First-principles data

Formula, Symmetry, Case, Theory, Remark, Average volume per atom [Å^3/atom], expt.
full-Heusler AlFe2Nb, -, -, GGA-PBE, -, 12.9, -
tetragonal LiOH, P4/nmm, -, PBE+D3, -, 8.4, volume = 9.08 Å³/atom (diffraction)
CsSrCl3, Cm, -1.5% uniaxial strain along [100], optB88-vdW, doubtful, 35.9, -
GeSi2, C2/c, -2.4% biaxial strain in the (001) plane, GGA-PBE, -, 20.7, -
rhombohedral CoAgO2, R-3m, -0.75% axial strain in the [0001] direction, GGA-PBEsol, -, 10.7, -
D022 NbAl3, I4/mmm, -, DFT-LDA, -, 15.3, -
SrRuO3, I4/mcm, -, PET-OMat-S (machine-learned potential), -, 12.4, SrRuO3 (Pnma): volume = 12.08 Å³/atom (diffraction)
orthorhombic Bi2Cu3Ag3, Pmm2, under biaxial strain of +3% in the (001) plane, PET-MAD-S 1.6 (machine-learned potential), -, 18.8, -
MnCoNiPb, F-43m, -, GGA-PBE, -, 14.6, -
orthorhombic AsSbSeTe2, Imm2, -, PET-MAD-S 1.6 (machine-learned potential), -, 28.4, -
tetragonal ordered KCl0.5Br0.5, P4/mmm, P = 3 GPa, RPBE, -, 32.6, -
rhombohedral Co9WTa2, R3m, +1.5% axial strain in the [0001] direction, MACE-MPA-0 (machine-learned potential), -, 12.1, -
CdHgS2, P-4m2, -0.75% biaxial strain in the (001) plane, GGA-PBEsol, -, 25.1, -
orthorhombic GeTiCSn, Pmm2, -, PET-OMat-S (machine-learned potential), -, 19.8, -
hexagonal ReMo2NbS8, P-6m2, -, PBE+D3(BJ), -, 17.6, -
tetragonal NdLaNa2O4, I-4m2, +1% axial strain in the [110] direction, MACE-MPA-0 (machine-learned potential), -, 16.3, -
orthorhombic IrTiO4, Cmmm, +2% axial strain in the [001] direction, GGA-PBEsol, -, 10.6, -
monoclinic Al2Ga3InN6, Cm, -, MACE-MPA-0 (machine-learned potential), -, 12.0, -
orthorhombic MoTiTa2O8, Imm2, -, GGA-PBE, -, 11.7, -
trigonal Cd2AsI, P3m1, -, r²SCAN+rVV10, -, 33.2, -
MnP-type PdSi, Pnma, -, PET-OMat-S (machine-learned potential), -, 15.1, volume = 14.65 Å³/atom (diffraction)
rhombohedral ordered Ge2.5Si0.5N4, R-3m, under biaxial strain of -3% in the (0001) plane, PET-OMat-S+D3(BJ) (machine-learned potential), -, 9.2, -
Cs2ZnSeSO6, R-3m, -, MACE-MPA-0 (machine-learned potential), -, 18.3, -
orthorhombic MoNb, Cmmm, -, GGA-PBE, -, 16.8, -
TiO2-B, -, under biaxial strain of +1.5% in the (001) plane, SevenNet-l3i5 (machine-learned potential), -, 12.4, unstrained TiO2 (P42/mnm): volume = 10.40 Å³/atom (diffraction)
TiTaAlC, P63mc, -, GGA-PBE, -, 14.2, -
trigonal Zn5CdS6, P3m1, -, r²SCAN+rVV10, -, 20.2, -
orthorhombic Ni8PtCoFe2, Amm2, -2.4% axial strain in the [001] direction, GGA-PBEsol, -, 10.9, -
trigonal ordered HgS0.5Te0.5, P3m1, -, SCAN, -, 29.9, -
hexagonal Bi2SnPb, P-6m2, -, DFT-LDA, -, 37.7, -
orthorhombic AlB3N4, Pmm2, -, PBE+D3(BJ), -, 10.3, -
tetragonal Ti2SnSrO6, P4/mmm, P = 8 GPa, GGA-PBE, -, 11.8, -